DFT results

When Hf3GaGe3SiTe (I-4m2) is calculated with r2SCAN+rVV10, the modulus of rigidity is 59 GPa and the Young modulus is 140 GPa.
When TiAg2Al5 (P4/nmm) is calculated with r2SCAN, the enthalpy of formation is -0.21 eV atom⁻¹.
When the (100) surface of CuGaSi2P4 (I-4) (slab: large) is calculated with the study of adsorption in HSE06+D4 (starting from r2SCAN's structures) (remark: at this coverage), the adsorption energy ΔE_H calculated with HSE06+D4 is -0.10 eV.
When SrBaSi3O8 (P2_1/c) is calculated with HSE06, the calculated band-gap energy is 6.12 eV.
We ran r2SCAN on Al9Lu2Gd4SiO23N (C2) and found that its density is 6.23 g/cm^3, its formation energy with respect to competing phases is 17 meV/atom and its cohesive energy of the solid is 6.72 eV atom⁻¹.
We ran r2SCAN on BeCN2 (Cmc21) and found that its Wulff shape flatness is 3.13, its percentage of total facet area from the dominant form in the equilibrium morphology is 92 %, its average surface energy of the equilibrium crystal shape is 0.52 J/m^2 and its E_f of a 5 nm nanoparticle is -0.538 eV atom⁻¹.
When Fe3CoN4 (P-43m) is calculated with r2SCAN, the enthalpy of formation is -0.05 eV atom⁻¹.
We ran r2SCAN+rVV10 on GeI2 (germanium diiodide) (P6_3/m) and found that its mean atomic volume is 54.7 Å³/atom. Experiment gives GeI2 (P-6m2) a volume of 32.94 Å³/atom (diffraction).
When NiAs-type zirconium monotelluride is calculated with r2SCAN+rVV10, the magnetic moment is 0.00 μ_B/atom.
We ran r2SCAN+rVV10 on GdNaGe30Te24Se8 (Cm) and found that its density is 5.89 g/cm^3 and its cohesive energy of the solid is 3.42 eV atom⁻¹.
When HfZnO3 (R-3c) is calculated with HSE06, the calculated lowest direct bandgap is 5.24 eV, the calculated band gap including spin-orbit coupling is 5.20 eV, the density is 8.17 g/cm^3 and the formation energy with respect to competing phases is 80 meV/atom.
When Ta8AsS (P4mm) is calculated with r2SCAN, the mean atomic volume is 17.8 Å³/atom.
When Zn3Pd4Ti (Im-3m) is calculated with r2SCAN (remark: the magnetic order is undecided), the maximum magnetic moment on an individual atom is 0.81 μB, the saturation magnetic polarisation Js is 0.10 T, the absolute DOS spin polarization at EF is 48 % and the energy of the lowest non-ferromagnetic order relative to the ferromagnetic state is 3 meV per magnetic atom.
We ran r2SCAN on a neutral Si vacancy in Si2P2H7 (P-1) and found that its change in net spin moment caused by a single vacancy is 0.00 μB.
We ran HSE06 on Ge7PoO16 (P2) and found that its magnetic moment is 0.00 μ_B/atom.
We ran r2SCAN on the (0001) surface of PdPtIn2 (P-3m1) and found that its workfunction is 4.30 eV.